DFT results

Calculations on ordered YIn₀.₅Ga₀.₅O₃ (P6̄m2, hexagonal) (constrained to the Sc₂InGaO₆ lattice) with DFT-PBEsol yield a nearest-neighbor distance averaged over all atoms of 2.001 Å and a mean bond length between the Y site and its 6 nearest neighbours of 2.204 Å.

With PBE+D3(BJ), we obtain for BiSbS₃ (R3m, rhombohedral) (remark: without LO-TO splitting) an ω_max(Γ) of 275 1/cm.

Calculations on Ir₃RhO₈ (Cmmm, orthorhombic) with vdW-DF yield a lowest zone-center optical phonon frequency (negative if imaginary) of 153.3 1/cm.

Calculations on MgH₂ (Pa3̄, cubic) with DFT-PBE yield a mean atomic volume of 9.3 A^3/atom. Experimentally, MgH2 (P42/mnm) has a volume of 10.27 Å³/atom (diffraction).

With DFT-PBE, we obtain for NiCoMnGe (F4̄3m, cubic) a volumetric mass density of 8.404 g/cc, a nearest-neighbor distance averaged over all atoms of 2.506 Å, a lattice parameter a of 5.787 Å and a mean bond length between the Ge site and its 8 nearest neighbours of 2.506 Å.

With PBE+D3(BJ), we obtain for AgP2SbSe6 (C2) (remark: doubtful) a m_h* (harmonic average over directions) of 0.775 m_0.

With r2SCAN+D3(BJ), we obtain for AuLiSb (P4̄3m, cubic) a formation energy from the elements of -0.25 eV per atom.

With DFT-PBE, we obtain for B₄Al₄NP₇ (Cm, monoclinic) a volumetric mass density of 2.654 g/cc, a nearest-neighbor distance averaged over all atoms of 2.006 Å, a lattice parameter a of 23.09 Å, a b lattice parameter of 3.468 Å, a cell parameter along the c axis of 5.986 Å and a conventional unit-cell parameter β of 94.22 °.